Calculated properties

Q: What does PET-OMat-S (machine-learned potential) give for GaBAsSb (R3m)?
A: The stiffness matrix element C44 is 42.04 GPa.

Task: estimate the SevenNet-0 (machine-learned potential) result for CuSbOS (R3m).
Answer: stiffness matrix element C44 2.75 GPa, Poisson's ratio (Hill) 0.421, isotropic aggregate V$_{P}$ 3.402 km s⁻¹, transverse wave speed c$_{T}$ in a polycrystalline solid 1.260 km s⁻¹ and Debye temperature (elastic) 160.8 K

Q: What does MACE-MPA-0 (machine-learned potential) give for cadmium chloride (I$\bar{4}$2d) (remark: doubtful: it relaxed to a cell whose proportions differ from the given one's by over 8%)?
A: The stiffness matrix element C44 is 3.63 GPa, the Poisson's ratio (Hill) is 0.319, the isotropic aggregate V$_{P}$ is 1.659 km s⁻¹, the transverse wave speed c$_{T}$ in a polycrystalline solid is 0.856 km s⁻¹ and the Debye temperature (elastic) is 86.39 K.

Q: What does PET-MAD-S 1.6+D3(BJ) (machine-learned potential) give for In$_{3}$As$_{2}$P (P3m1)?
A: The stiffness matrix element C44 is 22.03 GPa, the Poisson's ratio (Hill) is 0.316, the hardness (Vickers, empirical estimate) is 3.836 GPa, the isotropic aggregate V$_{P}$ is 4.197 km s⁻¹, the transverse wave speed c$_{T}$ in a polycrystalline solid is 2.176 km s⁻¹ and the Debye temperature (elastic) is 241.4 K.

Task: estimate the PBE result for AuCu3-type ScPd$_{3}$ (at the lattice parameters of LuPd$_{3}$).
Answer: stiffness matrix element C44 65.22 GPa, Poisson's ratio (Hill) 0.299, isotropic aggregate V$_{P}$ 4.439 km s⁻¹, transverse wave speed c$_{T}$ in a polycrystalline solid 2.377 km s⁻¹ and Debye temperature (elastic) 306.5 K

Q: What does PBEsol give for MgGeNBi (P3m1)?
A: The stiffness matrix element C44 is -1.51 GPa.

Q: What does PET-OMat-S (machine-learned potential) give for the hafnium titanium vanadium nitride HfTi$_{2}$V$_{2}$N$_{5}$ (R$\bar{3}$m)?
A: The stiffness matrix element C44 is 172.3 GPa, the Poisson's ratio (Hill) is 0.260, the isotropic aggregate V$_{P}$ is 7.566 km s⁻¹, the transverse wave speed c$_{T}$ in a polycrystalline solid is 4.311 km s⁻¹ and the Debye temperature (elastic) is 667.8 K.

Q: What does LDA give for fcc Ir (Fm-3m)?
A: The stiffness matrix element C44 is 293.4 GPa, the Poisson's ratio (Hill) is 0.246, the isotropic aggregate V$_{P}$ is 5.556 km s⁻¹, the transverse wave speed c$_{T}$ in a polycrystalline solid is 3.222 km s⁻¹ and the Debye temperature (elastic) is 443.0 K.
Experimentally, it has a C44 of 256 GPa (single crystal, 300 K), a Poisson's ratio of 0.262 (fcc, 298 K, annealed), a longitudinal speed of sound of 5285 m/s (polycrystal, 293 K), a transverse speed of sound of 3050 m/s (fcc) and a Debye temperature of 420 K (calorimetric, fit of specific heat).

Q: What does SevenNet-l3i5 (machine-learned potential) give for YSc2GaN4 (I4/mmm) (on the lattice of YSc2InN4)?
A: The stiffness matrix element C44 is 108.1 GPa, the Poisson's ratio (Hill) is 0.244, the isotropic aggregate V$_{P}$ is 7.338 km s⁻¹, the transverse wave speed c$_{T}$ in a polycrystalline solid is 4.270 km s⁻¹ and the Debye temperature (elastic) is 602.4 K.

Task: estimate the MACE-MPA-0 (machine-learned potential) result for Mo3Zr2N5 (R-3m).
Answer: stiffness matrix element C44 107.4 GPa, Poisson's ratio (Hill) 0.379, isotropic aggregate V$_{P}$ 6.323 km s⁻¹, transverse wave speed c$_{T}$ in a polycrystalline solid 2.788 km s⁻¹ and Debye temperature (elastic) 417.2 K

Q: What does rVV10 give for rhombohedral graphite (carbon) (initialized in the C2/m phase)?
A: The stiffness matrix element C44 is 4.04 GPa, the E − E(R$\bar{3}$m, form 1) is 0.010 meV atom⁻¹ and the Poisson's ratio (Hill) is 0.209.
When C (diamond, Fd-3m) is measured, the Poisson's ratio is 0.07 (indenter).

Task: estimate the SevenNet-0 (machine-learned potential) result for GeSi$_{7}$ (P$\bar{4}$m2).
Answer: stiffness matrix element C44 50.01 GPa, Poisson's ratio (Hill) 0.284, hardness (Vickers, empirical estimate) 6.749 GPa, isotropic aggregate V$_{P}$ 7.418 km s⁻¹, transverse wave speed c$_{T}$ in a polycrystalline solid 4.075 km s⁻¹ and Debye temperature (elastic) 492.1 K